Simulation summary

| Formula | Symmetry | Case | expt. | Theory | Remark | Result |
|---|---|---|---|---|---|---|
| stannite CuZn₂InS₄ | - | [110] axis strained by +2.4%, remaining dimensions unchanged | - | WC | - | theoretical smallest direct gap 0.547 eV |
| η-AuSn₄ | Ccce, no. 68 | - | - | PET-OMAD-S (machine-learned potential) | without LO-TO splitting | top optical phonon 139 cm⁻¹ |
| CdZnHg2STe3 | Amm2 | -2.4% biaxial strain in the (001) plane | - | rev-vdW-DF2 | - | energy relative to the unstrained cell 4.748 meV/atom; mean in-plane stress, positive in tension -1.057 GPa |
| tetragonal Sc₂ZnAl | P4/mmm, no. 123 | (110) biaxial strain, ε = +1% | - | DFT-r2SCAN | - | lattice constant a 3.343 Å; lattice constant c 6.857 Å; density 3.950 g/cm³; mean distance to the nearest neighbour 2.890 Å; shortest distance from Zn to its first shell of neighbours 2.874 Å; longest distance from Zn to its first shell of neighbours 2.901 Å |
| BaNiZnBr6 | P312 | - | - | PBEsol+DMFT | - | largest lasting moment of a d shell in the paramagnet 1.881 μB; largest instantaneous moment of a d shell 1.915 μB |
| monoclinic K₂LaYO₄ | P2/m, no. 10 | +2.25% shear deformation between [010] and [001] | - | DFT-r2SCAN | - | lowest optical phonon at the zone centre (negative if imaginary) 86.67 cm⁻¹; mean electronic relative permittivity 3.415; long-wavelength refractive index (mean over directions) 1.848 |
| triclinic Al₄Se₄BrClI₂ | P1, no. 1 | at the lattice parameters of Al₄Te₄BrClI₂ | - | PBEsol+D3(BJ) | - | theoretical smallest direct gap 1.777 eV |
| alpha-B | - | (0001) biaxial strain, ε = -2.4% | unstrained B (R-3m): volume 7.32 Å³/atom (diffraction) | r2SCAN+D4 | - | volume 6.8 Å³ per atom |
| Pb2Ge2STe3 | R3m | - | - | DFT-PBEsol | - | lowest optical phonon at the zone centre (negative if imaginary) 28.66 cm⁻¹ |
| monoclinic La₂Ba₂S₃OCl₂ | Pm, no. 6 | - | - | DFT-r2SCAN | - | volume 33.4 Å³ per atom |
| orthorhombic Na₂HgBrCl₃ | Amm2, no. 38 | - | - | DFT-HSE06 | - | theoretical band gap 3.12 eV |
| Ti4AuAsN2 | P-6m2 | - | - | MACE-MPA-0 (machine-learned potential) | - | volume 13.3 Å³ per atom |
| rhombohedral ordered MgS₀.₈Te₀.₂ | R3m, no. 160 | - | - | rMS-RPBEl | doubtful: it includes the strain energy of another functional's geometry | energy of formation -1.28 eV per atom |
| SrCa3Ga2 | P4mm | - | - | PET-MAD-S 1.6 (machine-learned potential) | - | shear modulus (Hill average) 17.37 GPa; Young's modulus (Hill average) 42.09 GPa; elastic constant C11 52.22 GPa; elastic constant C12 9.75 GPa; elastic constant C13 17.68 GPa; elastic constant C33 28.92 GPa |
| hexagonal Ti₂PtPdGa₂ | P6̄m2, no. 187 | pressure: 16 GPa | - | PET-MAD-S 1.6 (machine-learned potential) | - | volume 13.8 Å³ per atom |
| orthorhombic NbMoRh₂Pt₂Zn₂ | C222, no. 21 | - | - | SevenNet-l3i5 (machine-learned potential) | - | energy of formation -0.42 eV per atom |
| tetragonal NbMoCu₂Al₄ | P4̄m2, no. 115 | - | - | DFT-r2SCAN | - | resistivity at 300 K 50.4 μΩ cm |
| orthorhombic RbNa₂AgO₂ | Pnnm, no. 58 | - | - | DFT-HSE06 | - | theoretical smallest direct gap 3.178 eV |
| rhombohedral Ba₄N₂HI | R3̄m, no. 166 | - | - | DFT (LDA) | doubtful: it includes the strain energy of another functional's geometry | energy of formation -1.02 eV per atom |
| Y3ScO6 | R-3 | +1% uniaxial strain along [11-20] | - | MACE-MPA-0 (machine-learned potential) | - | volume 14.5 Å³ per atom |
| tetragonal NbMnGa | I4mm, no. 107 | - | - | DFT-r2SCAN | doubtful: it relaxed to a cell whose proportions differ from the given one's by over 8% | bulk modulus 119 GPa |
| orthorhombic TiMo | Cmmm, no. 65 | - | - | LAK | - | theoretical band gap 0.00 eV |
| tetragonal Pb₂GaNbO₆ | P4/mmm, no. 123 | - | - | MACE-MPA-0 (machine-learned potential) | - | volume 13.2 Å³ per atom |
| monoclinic Cs₂AcLaSe₃S | Pm, no. 6 | - | - | TM | - | hole mass (harmonic mean over directions) 0.680 m_e; energy of mixing from Cs2AcLaS4 and Cs2AcLaSe4 in the P2/m structure 5.153 meV/atom |
| hexagonal PtZnAg₂ | P6̄m2, no. 187 | - | - | DFT-HSE06 | doubtful: it includes the strain energy of another functional's geometry | energy of formation -0.06 eV per atom |
| hexagonal BaSb | P6̄m2, no. 187 | - | - | DFT-PBEsol | without LO-TO splitting | top optical phonon 133 cm⁻¹ |
| orthorhombic SrCa₂O₃ | Immm, no. 71 | - | - | AK13 | - | theoretical smallest direct gap 4.852 eV |
| tetragonal BeZnO₂ | I4̄2d, no. 122 | - | - | SevenNet-l3i5 (machine-learned potential) | - | energy of formation -2.07 eV per atom |
| rhombohedral HgBe₄SSe₄ | R3m, no. 160 | - | - | DFT-HSE06 | - | energy of formation -0.75 eV per atom |
| spinel CdIn2O4 | Fd-3m | -0.5% uniaxial strain along [001] | - | DFT-PBEsol | - | energy relative to the unstrained cell 0.089 meV/atom; uniaxial stress, positive in tension -0.411 GPa |
| orthorhombic BeHg₂Te₃ | Cmc2₁, no. 36 | - | - | DFT-HSE06 | - | lattice constant a 13.17 Å; lattice constant b 7.623 Å; lattice constant c 7.212 Å; density 7.274 g/cm³; mean distance to the nearest neighbour 2.570 Å; mean distance from Te to its nearest neighbour 2.442 Å |
| PbGe2S2Se | Cmc21 | - | - | DFT-r2SCAN | without LO-TO splitting | top optical phonon 304 cm⁻¹ |